At the HSE06 level, sodium silver chloride (NaAg₄Cl₅) [I4/mmm] (+1.5% uniaxial strain along [001]) shows a lattice constant a of 3.948 Å, a lattice constant c of 28.46 Å, a density of 4.729 g/cm³, a mean distance to the nearest neighbour of 2.792 Å, a shortest distance from Na to its first shell of neighbours of 2.791 Å and a longest distance from Na to its first shell of neighbours of 2.863 Å. At the PET-MAD-S 1.6 (machine-learned potential) level, AuBiTe2 [R-3m] shows an energy of formation of -0.08 eV/atom. According to r2SCAN, vanadium rhodium antimonide (VRhSb) [F4̄3m] (at 7.5 GPa) has a lattice constant a of 5.958 Å, a density of 8.656 g/cm³, a mean distance to the nearest neighbour of 2.580 Å, a shortest distance from V to its first shell of neighbours of 2.580 Å, a longest distance from V to its first shell of neighbours of 2.580 Å and a change in volume of -4.294 %. At the HSE06 level, sodium palladium fluoride (Na₂PdF₆) [P3̄m1] shows a theoretical band gap of 4.34 eV. According to HSE12s, BaRhAl₂ intermetallic [R3̄m] has a theoretical band gap of 0.00 eV. According to r2SCAN, LaTiBN [P4/nmm] has a volume of 15.4 Å³/atom. According to r2SCAN, TaNb₂Au₆ intermetallic [R3̄m] (at 4 GPa) (remark: without LO-TO splitting) has a top optical phonon of 192 cm-1. At the rVV10 level, Ta3NbC2Se4 [Cm] shows a density of states within about 0.4 eV of the Fermi level of 0.234 states/eV per atom, a shear modulus (Hill average) of 36.56 GPa, a Young's modulus (Hill average) of 92.99 GPa, a highest zone-centre vibration of the computed cell of 588.9 cm⁻¹, an energy of mixing from Nb2CSe2 and Ta2CSe2 in the R-3m structure of -2.433 meV/atom and a Poisson's ratio (Hill average) of 0.272. At the PET-OMAD-S (machine-learned potential) level, wurtzite ZnO [P63mc] (-3% biaxial strain in the (10-10) plane, other dimensions held) shows an energy relative to the unstrained cell of 21.93 meV/atom and a mean in-plane stress, positive in tension of -10.52 GPa. According to PBEsol, Ba2In2O5 [Ima2] (+2.4% uniaxial strain along [100]) (remark: without LO-TO splitting) has a top optical phonon of 645 cm-1. At the SevenNet-l3i5 (machine-learned potential) level, MnP-type PtSi (remark: without LO-TO splitting) shows a top optical phonon of 362 cm-1. According to PBEsol, titanium gallium nitride (Ti₂GaN) [R3m] (on the lattice of Ti2AlN) has a phonon-limited resistivity at 300 K of 22.7 μΩ cm. According to PBEsol+D3(BJ)+SOC, AlB₂P₂As [I4̄m2] (+3% biaxial strain in the (100) plane, other dimensions held) has a theoretical band gap of 0.43 eV. At the r2SCAN level, zinc sulfide (ZnS) [P3m1] (+2% biaxial strain in the (11-20) plane) shows a lattice constant a of 3.854 Å, a lattice constant c of 31.76 Å, a density of 4.031 g/cm³, a mean distance to the nearest neighbour of 2.346 Å, a shortest distance from S to its first shell of neighbours of 2.346 Å and a longest distance from S to its first shell of neighbours of 2.367 Å. In the lab, unstrained ZnS (α, hexagonal, P63mc) shows a density of 3.98 g/cm³. At the M06-SX level, GeSn₁₀C [P3m1] shows a theoretical band gap of 0.00 eV. At the rev-vdW-DF2 level, gallium sulfide (GaS) [R3̄m] (-0.5% uniaxial strain along [0001]) shows a volume of 21.8 Å³/atom. Experimentally, unstrained GaS (P63/mmc) has a volume of 21.57 Å³/atom (diffraction).